Calculated properties

ordered In0.2Ga0.2Al0.6As (Cm, no. 8), (010) face, 8.1-Å-thick slab | MS1 | computed E$_g$ (direct) 1.665 eV
Cs$_2$Rb$_2$OAt$_2$ (I4/mmm), (100) surface plane, t$_{film}$ = 14.2 Å | LDA | computed E$_g$ (direct) 0.479 eV
BiIn$_3$Te$_6$ (P2$_1$/m) | r2SCAN+D3(BJ) (remark: doubtful: the gap is so narrow that the bands may be crossed or inverted) | computed E$_g$ (direct) 0.491 eV
Ba2MgH6 (Fm-3m), (111) surface, 13.8 Å film | HSE06 | computed E$_g$ (direct) 3.653 eV
KNa$_2$Sb, (110) film, roughly 8 angstroms thick | HSE06 | computed E$_g$ (direct) 0.690 eV
MgPb2SSe2 (Imm2) | HSE06 | computed E$_g$ (direct) 1.700 eV
InAlP$_2$ (I-42d), (110) surface plane, t$_{film}$ = 8.0 Å | HSE06 | computed E$_g$ (direct) 2.494 eV [experiment: Al0.5In0.5P (alloy, F-43m): smallest direct gap 2.69 eV (film, 5 K)]
CdGa$_2$GeO$_6$ (C2/c), (001) surface plane, t$_{film}$ = 10.5 Å | HSE06 | computed E$_g$ (direct) 3.431 eV
CuCd$_2$InSe$_4$ (Cm), (010) surface plane, t$_{film}$ = 4.2 Å | HSE06 | computed E$_g$ (direct) 2.273 eV [experiment: bulk CuCd2InSe4 (alloy, F-43m): band gap 1.05 eV]
Lu$_2$MoO$_6$ (I-42m), (101) surface plane, t$_{film}$ = 3.9 Å | HSE06 | computed E$_g$ (direct) 5.257 eV
Ba$_2$Se$_3$ (P-1), (010) surface plane, t$_{film}$ = 9.8 Å | HISS | computed E$_g$ (direct) 3.189 eV
Cu$_2$ZnI$_4$ (I-42m) | r2SCAN | computed E$_g$ (direct) 2.133 eV [experiment: Cu2ZnI4 (I-42m): band gap 3.1 eV (film, optical absorption)]
Ga$_6$P$_2$As$_3$Sb (Cm) | GLLB-SC | computed E$_g$ (direct) 0.771 eV
Ga$_2$Al$_3$P$_4$As (Imm2), (010) surface plane, t$_{film}$ = 3.9 Å | r2SCAN | computed E$_g$ (direct) 2.434 eV
AgZnGaSe$_3$ (Cm), (010) surface plane, t$_{film}$ = 10.0 Å | PBEsol | computed E$_g$ (direct) 1.320 eV
orthorhombic CsO$_4$I, (001) surface plane, t$_{film}$ = 21.6 Å | WC | computed E$_g$ (direct) 3.106 eV
Rb$_2$PdH$_2$ (I4/mmm), (001) surface plane, t$_{film}$ = 6.3 Å | HSE06 | computed E$_g$ (direct) 1.997 eV
LaAuO (P4/nmm), (101) surface plane, t$_{film}$ = 7.0 Å | HSE12s | computed E$_g$ (direct) 1.067 eV
Cu$_2$HfS$_3$ (P2$_1$/m), (010) surface plane, t$_{film}$ = 3.6 Å | optB88-vdW | computed E$_g$ (direct) 1.185 eV
RbMo3Se3(0001) surface (P63/m, hexagonal), 8.9-Å-thick slab | HSE06 | computed E$_g$ (direct) 0.694 eV
Ba$_4$PbAt$_4$ (C2/m), (001) surface plane, t$_{film}$ = 10.6 Å | WC | computed E$_g$ (direct) 0.672 eV
BiSbTe3 (Pmn21), sheet, 2 layers | HISS | computed E$_g$ (direct) 1.363 eV | hole eff. mass (directional harmonic avg.) 0.639 m_e
lithium aluminum selenide (Pna2$_1$), (010) surface plane, t$_{film}$ = 4.1 Å | HSE06 | computed E$_g$ (direct) 4.209 eV [experiment: bulk LiAlSe2 (Pna21): band gap 3.6 eV (powder, optical band gap)]
CsNaZnS$_2$ (C2/c) | HSE06 | computed E$_g$ (direct) 3.543 eV
Bi$_2$SSe$_2$ (Pnma), (001) surface plane, t$_{film}$ = 11.5 Å | HISS | computed E$_g$ (direct) 2.203 eV
Cs$_4$PtO$_4$ (C2/m) | HSE06 (remark: doubtful) | computed E$_g$ (direct) 1.121 eV
3R-tungsten disulphide, sheet, 1-layer slab | GW (G₀W₀@r2SCAN) | computed E$_g$ (direct) 2.881 eV [experiment: bulk WS2 (3R, R3m): smallest direct gap 2.06 eV (77 K, A exciton transition energy, exciton binding not added)]
Ga$_3$PAs$_2$ (C2), (100) surface plane, t$_{film}$ = 17.8 Å | vdW-DF-cx | computed E$_g$ (direct) 0.956 eV
Pt$_2$SSe$_2$Te (P2$_1$) | HSE06 | computed E$_g$ (direct) 1.887 eV
MgZn2Te3 (C2221), (110) surface, 17.7 Å film | HISS | computed E$_g$ (direct) 2.931 eV
In$_3$Ga$_2$P$_5$ (Imm2), (010) surface plane, t$_{film}$ = 10.1 Å | PBEsol | computed E$_g$ (direct) 1.127 eV
CsAuTe$_2$Se (C2/c), (001) surface plane, t$_{film}$ = 11.4 Å | PBEsol | computed E$_g$ (direct) 1.011 eV